GeO8Sn3 in #12, -0.8% [010] uniaxial strain; PET-OMat-S (machine-learned potential); mean atomic volume 11.8 A^3/atom
orthorhombic Se2Si, +1.5% (001) biaxial strain; PBEsol+D3 (remark: doubtful: it relaxed to a cell whose proportions differ from the given one's by over 8%); mean atomic volume 26.3 A^3/atom; vs expt.: unstrained Se2Si (Ibam): volume = 28.28 Å³/atom (diffraction)
γ-Nb4N3 in I4/mmm, +1.5% biaxial strain in the (110) plane; PBE; mean atomic volume 12.2 A^3/atom
CoSnH3 in Cmcm; PBE+D3(BJ); mean atomic volume 10.0 A^3/atom
AgCo3Mn4O12 in #148; PBE+U; mean atomic volume 10.1 A^3/atom
Pb2BiTaO6 in R-3; vdW-DF-cx; mean atomic volume 15.1 A^3/atom
Hg4SSe2Te in #38; LDA; mean atomic volume 28.6 A^3/atom
Pt2S3Se in P3m1, at 1 GPa; PET-OMat-S+D3(BJ) (machine-learned potential); mean atomic volume 18.6 A^3/atom
MoTa2VO8 in Cm, +0.5% biaxial strain in the (001) plane; PET-OMat-S (machine-learned potential); mean atomic volume 14.0 A^3/atom
Ge5Pb4Sn in #44; SCAN; mean atomic volume 31.2 A^3/atom
MnPt in #123; PBEsol (remark: not the ground state); mean atomic volume 14.5 A^3/atom; vs expt.: volume = 14.66 Å³/atom (diffraction)
ReB in Cmcm; r2SCAN+rVV10; mean atomic volume 10.1 A^3/atom
GeSi3O8 in C2, +3% biaxial strain in the (001) plane; PBE; mean atomic volume 16.1 A^3/atom
C2NbTi in #123; PBE; mean atomic volume 10.8 A^3/atom
SrZrNi4Si4 in P4mm; SevenNet-l3i5 (machine-learned potential); mean atomic volume 14.8 A^3/atom
HfSi4Ti3 in #6; rev-vdW-DF2; mean atomic volume 15.4 A^3/atom
AsNb in #109, -2% (110) biaxial strain; PET-OMat-S (machine-learned potential); mean atomic volume 17.3 A^3/atom; vs expt.: unstrained AsNb (I41md): volume = 17.39 Å³/atom (diffraction)
Ge2STe in #6; PET-OMat-S (machine-learned potential); mean atomic volume 26.8 A^3/atom
O5V2 in #65; PBE; mean atomic volume 11.7 A^3/atom; vs expt.: O5V2 (Pmmn): volume = 12.80 Å³/atom (292 K, diffraction)
Al2Ga3InN6 in #8, +1.5% (001) biaxial strain; LDA; mean atomic volume 11.6 A^3/atom
CoO6Pr2Zr in #225; PBE; mean atomic volume 12.4 A^3/atom
AgBiLi2 in #225; PET-OMat-S (machine-learned potential); mean atomic volume 19.2 A^3/atom; vs expt.: AgBiLi2 (F-43m): volume = 19.10 Å³/atom (diffraction)
Cd5HgTe6 in #156; Stillinger-Weber (force field); mean atomic volume 33.9 A^3/atom
CdHgS2 in #156, +0.75% (0001) biaxial strain; LDA; mean atomic volume 24.8 A^3/atom